Computed values

Formula & Symmetry & Case & Functional & Work function φ [eV] & measured \\
\hline
La3Ir2 & R-3 & (10-11) surface & DFT-PBEsol & 2.87 & - \\
ScTiSn & I4/mmm & (001) surface & DFT-r2SCAN & 3.19 & - \\
(001)-oriented Hf$_3$Sn surface & P4$_2$/n, tetragonal & - & r2SCAN+rVV10 & 4.28 & - \\
Hf3Te4 & C2/m & (101) surface & DFT-r2SCAN & 3.91 & - \\
(011)-oriented Mg$_3$RhSn surface & Cmcm, orthorhombic & - & DFT-r2SCAN & 3.43 & - \\
(01$\bar{1}$5)-oriented Y$_6$Se$_3$S$_2$ surface & R$\bar{3}$m, rhombohedral & - & DFT-r2SCAN & 2.86 & - \\
(101)-oriented Na$_3$Sn surface & I4/mmm, tetragonal & - & DFT-r2SCAN & 2.40 & - \\
(123)-oriented Co$_5$Ga$_6$ surface & Immm, orthorhombic & - & DFT-r2SCAN & 4.72 & - \\
(110)-oriented B2 ScCu surface & Pm$\bar{3}$m, cubic & - & DFT-r2SCAN & 3.60 & - \\
(10$\bar{1}$0)-oriented ZrNiAl-type ScRuSi surface & - & - & DFT-r2SCAN & 3.94 & - \\
(21$\bar{3}$2)-oriented BaPt$_3$Cu$_2$ surface & P6/mmm, hexagonal & - & DFT-r2SCAN & 3.82 & - \\
(11$\bar{2}$2)-oriented Mn5Si3-type Y$_5$Si$_3$ surface & - & - & DFT-r2SCAN & 3.21 & Y5Si3 (P63/mcm): work function = 3.5 eV \\
(121)-oriented Sc$_4$GaTe$_3$ surface & P2/c, monoclinic & - & DFT-r2SCAN & 3.64 & - \\
(100)-oriented ZrNi$_4$Pd surface & F$\bar{4}$3m, cubic & - & DFT-r2SCAN & 4.73 & - \\
(210)-oriented cubic Laves phase HfW$_2$ surface & - & - & DFT-r2SCAN & 3.81 & - \\
(112)-oriented NbPdSi surface & Pnma, orthorhombic & - & DFT-r2SCAN & 4.70 & - \\
(001)-oriented CaIrCu surface & Imma, orthorhombic & - & DFT-r2SCAN & 3.17 & - \\
(111)-oriented CoTh$_3$Te$_2$ surface & Cmcm, orthorhombic & - & DFT-r2SCAN & 3.05 & - \\
(10$\bar{1}$0)-oriented Ta$_3$AsTe$_3$ surface & P6$_3$/m, hexagonal & - & r2SCAN+rVV10 & 4.78 & - \\
(001)-oriented SrAu$_2$Al$_5$ surface & Immm, orthorhombic & - & DFT-r2SCAN & 3.40 & - \\
(102)-oriented Tl$_3$PbBi surface & C2/m, monoclinic & - & r2SCAN+rVV10 & 3.75 & - \\
Hf3Zr2Ge3 & Cmcm & (001) surface & DFT-r2SCAN & 3.41 & - \\
kotulskite (palladium monotelluride) & - & (10$\bar{1}$1) face & DFT-PBEsol & 4.69 & - \\
CeCo4B & P6/mmm & (11-22) surface & DFT-r2SCAN & 3.58 & - \\